DFT results

[r²SCAN, from the optical spectrum] YSbTe in P4/nmm, tetragonal: plasma frequency of the Drude term = 4.48 eV
[DFT (r2SCAN)] CaIrO3 in Cmcm (remark: the magnetic order is undecided): total magnetic moment per atom = 0.00 μB/atom; vs observed: saturation moment per atom 0.008 μB (polycrystal, 5 K, SQUID magnetometry)
[r²SCAN+rVV10 with independent particles and G0W0's gap, where absorption reaches 1 per μm] BaMgAs2O7 in P21/c, gap: G0W0, wavelength: 205, thickness: 500 (remark: by direct transitions alone, 0.35 eV above the indirect gap): E(α = 1 μm⁻¹) = 7.34 eV
[DFT (r2SCAN)] Li₂BaAu in P3̄m1, trigonal: E_f = -0.39 eV atom⁻¹
[hybrid DFT (HSE06)] Rb₂TiO₃ in Cmcm, orthorhombic: calculated direct gap Eg^dir = 5.25 eV
[hybrid DFT (HSE06)] cubic perovskite PbGeO₃: cell volume per atom = 11.3 A^3/atom; vs observed: PbGeO3 (R-3): volume 17.08 Å³/atom (293 K, diffraction)
[DFT (PBEsol)] KSr₂Cu₂ in P6̄m2, hexagonal: intrinsic resistivity at 300 K = 9.3 micro-ohm cm
[DFT (r2SCAN)] TaRhP₂ in P6₃/mmc, hexagonal: E_f = -0.80 eV atom⁻¹
[DFT (r2SCAN)] MgF₂ in I4₁/amd, tetragonal: high-frequency relative permittivity = 1.86, min. optical phonon freq. = 152 cm-1, maximum zone-center phonon frequency with LO-TO splitting = 632 cm-1, Pekar factor 1/ε∞ − 1/ε_0 = 0.308; vs observed: MgF2 (rutile, P42/mnm): electronic permittivity 1.91
[a calculation of effective masses (r²SCAN on HSE06+D3's structure, without spin-orbit coupling)] HgZnI₄ in P2₁/m, monoclinic: abs(Ev↑ − Ev↓) = 0.00 eV
[DFT (r2SCAN)] TmScO₃ in Pnma, orthorhombic: calculated density = 7.31 g/cc, energy above the convex hull of competing phases = 37 meV/atom
[DFT (r2SCAN)] SrRuH8 in Ccce: total magnetic moment per atom = 0.00 μB/atom
[r²SCAN+rVV10] Li6ZnSi3 in P-6m2: degree of current spin polarization (negative when minority-spin dominated) = 0.0 %, Fermi velocity (RMS average) = 8.16 10⁵ m/s, minimum plasma frequency over all directions = 1.01 eV, resistivity scaling figure of merit ρ0 × λ = 36.7 10⁻¹⁶ Ω m², (ρλ)_min (best transport axis) = 25.2 10⁻¹⁶ Ω m², resistivity scaling figure of merit ρ0 × λ (worst axis) = 408.0 10⁻¹⁶ Ω m²
[r²SCAN, of the electrons alone, at long wavelengths] BaMgF₄ in Cmc2₁, orthorhombic: birefringence = 0.027, refractive index n = 1.499; vs observed: refractive index 1.4742 (single crystal, at 532 nm, greatest principal value, 298 K)
[r²SCAN, from the Fermi surface] La₈Pt₃Au₃ in R32, rhombohedral: average plasma frequency ωp = 1.89 eV
[DFT (r2SCAN)] Sc₂Cr₃Si₄ in Pnma, orthorhombic, no spin: calculated density = 4.75 g/cc, cohesive energy Ec = 4.62 eV atom⁻¹, density of states at the Fermi energy = 0.341 per eV per atom